Computed values

BaCaTi2O6 in Imm2, -2% biaxial strain in the (001) plane | PBEsol | mean electron effective mass 0.76 electron masses
ZrBr4 in P2/c | r2SCAN+D3(BJ) (remark: doubtful: the k-points may have missed a band edge, or a crossing of bands) | mean electron effective mass 3.14 electron masses
InScN2 in R-3m | r²SCAN | mean electron effective mass 0.73 electron masses
Cu2PbO2 in C2/c, -2.25% biaxial strain in the (010) plane | r²SCAN | mean electron effective mass 0.41 electron masses
HgLi2I4 in I-4 | r²SCAN | mean electron effective mass 0.50 electron masses
NbInPb2O6 in P4/mmm | PBE | mean electron effective mass 0.43 electron masses
Al2PAs in R3m | PBEsol | mean electron effective mass 0.31 electron masses
CdMg5O6 in C2/m, (001) biaxial strain, ε = +1.5% | MS2 | mean electron effective mass 0.32 electron masses
ZrGeO4 in P-421m | PBE | mean electron effective mass 0.55 electron masses
KCu2NbSe4 in Ama2, at 4 GPa | PW91 (remark: doubtful) | mean electron effective mass 1.28 electron masses
GaAs in F-43m, on the lattice of GaP | SCAN | mean electron effective mass 0.30 electron masses [measured: unstrained GaAs (zinc blende, F-43m): electron mass = 0.0665 m_e (cyclotron resonance)]
Hf5S3Se7 in Cm | PBE+D3(BJ) (remark: doubtful) | mean electron effective mass 0.49 electron masses